Compound; Space group; Case; experimental value; Functional; Theoretical energy gap [eV]
CdBeTe₂; I4̄2d, #122; -; -; HSE06 hybrid DFT; 2.67
BaIn; Cmcm, #63; -; -; rev-vdW-DF2; 0.00
Y₂Si₃O₃N₄; P4̄2₁m, #113; -; -; HSE06 hybrid DFT; 4.10
In2SeS2; I41md; -; -; HSE06 hybrid DFT; 2.70
TaI₂Cl₂; Immm, #71; -; -; HSE06+D3; 1.97
BaZn(BO₃)F; P6̄, #174; -; optical gap = 5.56 eV (UV cut-off); HSE06 hybrid DFT; 5.47
Ag₆TcF₁₂; R3̄, #148; -; -; r2SCAN meta-GGA; 0.00
CaSn2O3; Pnma; start: r²SCAN; -; GW (G0W0@r2SCAN); 2.54
Cu2CdGeS4; I-42m; -; Cu2CdGeS4 (wurtz-stannite, Pmn21): band gap = 2.0 eV (300 K, average or recommended value); HSE06 hybrid DFT; 1.66
2H-WTe2; P63/mmc; -; WTe2 (1T' monolayer, Pmn21): band gap = 0.06 eV (monolayer, film, doped, ARPES); G0W0 with spin-orbit coupling; 1.04
wurtzite AlN; -; -; band gap = 6.28 eV (wurtzite, 300 K); TASK; 5.89
Hg₂ZnS₃; Cc, #9; -; -; HSE06 hybrid DFT; 1.16
LaPt2B; P6222; -; -; r2SCAN meta-GGA; 0.00
La₂OSe₂; P2₁/c, #14; -; -; HSE06 hybrid DFT; 2.96
ZnTiF6; R-3; -; -; r2SCAN+U+rVV10; 4.65
Li₃CrV₂O₆; C2/m, #12; -; -; r2SCAN+U; 1.30